Calculated properties

At the PET-OMAD-S (machine-learned potential) level, Sb2Ga2PAs3 [Pmm2] (remark: without LO-TO splitting) shows a highest zone-center phonon frequency of 308 cm⁻¹.
According to PBE0-1/3, ThLiNSe [R-3m, rhombohedral] (+2.25% shear strain between [11-20] and [1-100]) (remark: without LO-TO splitting) has a highest zone-center phonon frequency of 588 cm⁻¹.
According to DFT-PBEsol, silicon(IV) oxide (SiO2) [Ibam, orthorhombic] (-3.6% biaxial strain in the (010) plane, other dimensions held) (remark: without LO-TO splitting) has a highest zone-center phonon frequency of 1225 cm⁻¹. In experiments on unstrained SiO2 (P42/mnm), the highest zone-centre phonon is 966.2 cm⁻¹ (Raman).
According to PET-OMat-S (machine-learned potential), Mn5Fe [P-62m] (remark: without LO-TO splitting) has a highest zone-center phonon frequency of 288 cm⁻¹.
According to DFT-PBEsol, ZrRuRhZn [Pmmm] (remark: without LO-TO splitting) has a highest zone-center phonon frequency of 234 cm⁻¹.
At the DFT (r2SCAN) level, CuYSe2 [R-3m, rhombohedral] (remark: without LO-TO splitting) shows a highest zone-center phonon frequency of 319 cm⁻¹.
According to vdW-DF3-opt1, elemental nitrogen (N) [C2221, orthorhombic] (remark: without LO-TO splitting) has a highest zone-center phonon frequency of 2371 cm⁻¹. In experiments on N2 (Pa-3), the highest zone-centre phonon is 2328 cm⁻¹ (Raman).
At the DFT (LDA) level, SnPb2STeSe [Imm2, orthorhombic] (remark: without LO-TO splitting) shows a highest zone-center phonon frequency of 175 cm⁻¹.
At the DFT-PBEsol level, Pb3Fe2Mn [Cmmm, orthorhombic] (remark: without LO-TO splitting) shows a highest zone-center phonon frequency of 235 cm⁻¹.
At the DFT-PBEsol level, Cs2SrCdBr6 [Fm-3m] (remark: without LO-TO splitting) shows a highest zone-center phonon frequency of 178 cm⁻¹.
At the GFN1-xTB (tight binding) level, In3HfN4 [Pm-3m, cubic] (+1.6% biaxial strain in the (110) plane, other dimensions held) (remark: without LO-TO splitting) shows a highest zone-center phonon frequency of 300 cm⁻¹.
At the DFT-PBEsol level, Zn2CuZr3 [P4/mmm, tetragonal] (remark: without LO-TO splitting) shows a highest zone-center phonon frequency of 194 cm⁻¹.
At the hybrid DFT (HSE06) level, CaSr2BaSe4 [P2/m, monoclinic] (-3% uniaxial strain along [100], other dimensions held) (remark: without LO-TO splitting) shows a highest zone-center phonon frequency of 192 cm⁻¹.
At the hybrid DFT (HSE06) level, rock-salt lead monoselenide (+1.8% shear strain between [001] and [110]) (remark: without LO-TO splitting) shows a highest zone-center phonon frequency of 35 cm⁻¹. Measurements on unstrained PbSe (Fm-3m) find a zone-centre TO phonon of 5.4 meV (far-infrared reflection).
According to DFT (r2SCAN), GaAl2Lu2N5 [R-3m, rhombohedral] (-3.6% uniaxial strain along [1-100], other dimensions held) (remark: without LO-TO splitting) has a highest zone-center phonon frequency of 761 cm⁻¹.
According to PET-OMat-S+D3(BJ) (machine-learned potential), AlCuCOCl4 [P-1, triclinic] (+1% uniaxial strain along [100]) (remark: without LO-TO splitting) has a highest zone-center phonon frequency of 2124 cm⁻¹.
At the Stillinger-Weber (force field) level, Zn6S3Se2Te [P3m1, trigonal] (+1.5% biaxial strain in the (0001) plane) (remark: without LO-TO splitting) shows a highest zone-center phonon frequency of 442 cm⁻¹.
At the DFT (r2SCAN) level, MgYPt2 [Fm-3m] (remark: without LO-TO splitting) shows a highest zone-center phonon frequency of 241 cm⁻¹.
At the hybrid DFT (HSE06) level, MgScPt [Cmcm] (-1.5% biaxial strain in the (001) plane) (remark: without LO-TO splitting) shows a highest zone-center phonon frequency of 379 cm⁻¹.
According to DFT-PBEsol, Ba2CN2Br2 [C2/m, monoclinic] (remark: without LO-TO splitting) has a highest zone-center phonon frequency of 1987 cm⁻¹.
According to DFT-PBEsol, Zn4Cd3Se7 [R3m, rhombohedral] (remark: without LO-TO splitting) has a highest zone-center phonon frequency of 236 cm⁻¹.
At the SevenNet-0 (machine-learned potential) level, InPb3O [Pm-3m, cubic] (remark: without LO-TO splitting) shows a highest zone-center phonon frequency of 60 cm⁻¹.
According to DFT-PBEsol, PbCd2S2Se [P1, triclinic] (on the lattice of Cd2HgS2Se) (remark: without LO-TO splitting) has a highest zone-center phonon frequency of 262 cm⁻¹.
According to PET-OMAD-S (machine-learned potential), CuAl6Ge2 [P-62m] (remark: without LO-TO splitting) has a highest zone-center phonon frequency of 302 cm⁻¹.